Simulation summary

SG4 predicts that an Asᵢ⁰ center in ordered In₀.₈Al₀.₂As₀.₈Sb₀.₂ (space group I-4m2) (vs. pure elements, 30 atoms/cell) (remark: doubtful: it includes the strain energy of another functional's geometry) has a defect formation enthalpy ΔH_f of 1.9 eV.
r²SCAN predicts that VSnS2Se2 (space group Pm) has a DOS within ~0.2 eV of E_F of 0.391 states/eV per atom, a DOS spin polarization near E_F of 69.97 % and a maximum site-projected spin moment of 1.326 μB.
PBEsol gives Sb substituting for Si in W2Mo4C5Si (space group P3m1) (1 in 4) a substitutional energy of 2.5 eV.
PET-OMAD-S (machine-learned potential) gives the (110) facet of Ba₅Bi₅Ga₂ (space group C2/m) (13.4 Å thick film) a surface energy of 0.5 J m-2.
optPBE-vdW gives the (11-20) surface of LaFe2Si (space group R-3m) (8.1 Å film) a DOS within ~0.2 eV of E_F of 0.993 states/eV per atom, a DOS spin polarization near E_F of -15.07 % and a maximum site-projected spin moment of 2.042 μB.
PBEsol gives the (311) facet of L12 Pt₃Ti (space group Pm-3m) (3.5 Å thick film) an E_vac − E_F of 4.8 eV. When Pt3Ti (Pm-3m) is measured, the work function is 5.02 eV (single crystal, (111) face, ultraviolet photoelectron spectroscopy).
r²SCAN predicts that the (100) facet of PtRhScSn (space group I-4m2) (8.4 Å thick film) has an E_vac − E_F of 4.0 eV.
LDA predicts that a neutral V-on-Ni antisite in VNiGa (space group I4mm) (27-atom cell, from the pure elements) (remark: doubtful: it includes the strain energy of another functional's geometry) has a defect formation enthalpy ΔH_f of 0.9 eV.
r²SCAN+SOC predicts that the (11-20) facet of C₃Hf₄ (space group R-3m) (6.5 Å thick film) has a DOS within ~0.2 eV of E_F of 0.472 states/eV per atom.
HSE06 predicts that MoNi2 (space group I4/mmm) (remark: doubtful: it includes the strain energy of another functional's geometry) has a formation energy per atom of 0.2 eV per atom.
HSE06 gives a (001)-oriented film of LaRuSn (≈10-Å-thick layer with the outermost La substituted by Y, indices in the ordered crystal's lattice basis) a DOS within ~0.2 eV of E_F of 0.339 states/eV per atom.
HSE06 gives the (10-10) facet of In₂Sn₇ (space group P-31m) (9.9 Å thick film) (remark: doubtful: the cells may differ in a second way, such as a distortion that only some of them made, so their differences needn't come from the stated change) an E_vac − E_F of 3.9 eV.
HSE06 gives SrYGa4 (space group I-4m2) a theoretical E_gap of 0.0 eV.
r²SCAN gives Hg (space group P63/mmc) (remark: doubtful) a cell parameter a of 3.418 Å.
vdW-DF-cx predicts that the (010) facet of Sc₆SeTe₂ (space group C2/m) (7.6 Å thick film) (remark: doubtful: it includes the strain energy of another functional's geometry) has a surface energy of 1.4 J m-2.
LDA predicts that B substituting for Zn (site 6 of 7) in MgZn7Se2Te6 (space group No. 8) (substitution level 1/14) has a theoretical largest energy gap near the Fermi level of 0.946 eV and a theoretical energy of the lowest unoccupied state relative to the highest occupied state of 0.000 eV.
r²SCAN predicts that the (001) surface of Hf2Ir (space group I4/mmm) (20.8 Å film) has a surface energy of 2.2 J m-2.
r²SCAN predicts that the (10-10) surface of Hf2Pd3In (space group P-3m1) (4.0 Å film) has an E_vac − E_F of 4.0 eV.
r²SCAN gives CuMnZn₆ (space group P4/mmm) a cell parameter a of 3.924 Å and a cell length c of 7.027 Å.
PBEsol predicts that GaGe₂Ni₂ (space group Pmmn) has a lowest zone-center optical phonon frequency (negative if imaginary) of 59.56 cm^-1.
PBEsol predicts that a Mo_Cu⁰ center in CuMoTi (space group P4/nmm) (supercell of 24 atoms) has a DOS within ~0.4 eV of E_F of 0.653 states/eV per atom.
PBEsol predicts that a Ge_Al center in Al₂LaZn₂ (space group I4/mmm) (1-in-10 replacement) has a substitutional energy of -0.1 eV.
r²SCAN predicts that the (010) facet of Hg₃Se₄Sn (space group Pmn2₁) (15.0 Å thick film) has a theoretical minimum direct band gap of 1.010 eV.
HISS predicts that the (001) facet of AgS₂Y (space group P-42₁m) (8.2 Å thick film) has an electron affinity (EA) of 3.0 eV.
r²SCAN+D3(BJ)-ATM predicts that a Ru_Ga center in gallium(II) sulfide (GaS) (space group R-3m) (1-in-14 replacement) has a substitutional energy of 2.8 eV.
HSE06 predicts that Cu₂HgSSe₃Si (space group Cm) has a theoretical minimum direct band gap of 1.139 eV.
SCAN+rVV10 gives the (110) facet of IrMo (space group P4/mmm) (7.7 Å thick film) a surface energy of 3.8 J m-2.
HSE06 predicts that the (11-20) facet of CdInPSe (space group R3m) (6.3 Å thick film) has a mean nearest-neighbor separation of 2.540 Å, a film thickness measured between the outermost atomic centers of 4.623 Å and a shortest nearest-neighbor distance of 2.482 Å.
EV93 gives a v_Pd⁰ center in NiPd₂Zn (space group P4/mmm) (supercell of 32 atoms) a DOS within ~0.4 eV of E_F of 0.936 states/eV per atom, a DOS spin polarization near E_F of -45.81 %, a total spin magnetic moment of the cell of 4.695 μB and a maximum site-projected spin moment of 0.602 μB.
HSE06 predicts that the (100) facet of CHf₅N₄ (space group C2/m) (4.6 Å thick film) has an E_vac − E_F of 4.4 eV.
PBEsol gives the (11-20) surface of Y5P4Sb (space group R-3m) (6.0 Å film) a DOS within ~0.2 eV of E_F of 0.475 states/eV per atom.
BEEF-vdW predicts that a neutral Sr vacancy in SrMg2Pd (space group Cmcm) (32-atom cell, from the pure elements) (remark: doubtful: it includes the strain energy of another functional's geometry) has a defect formation enthalpy ΔH_f of 2.0 eV.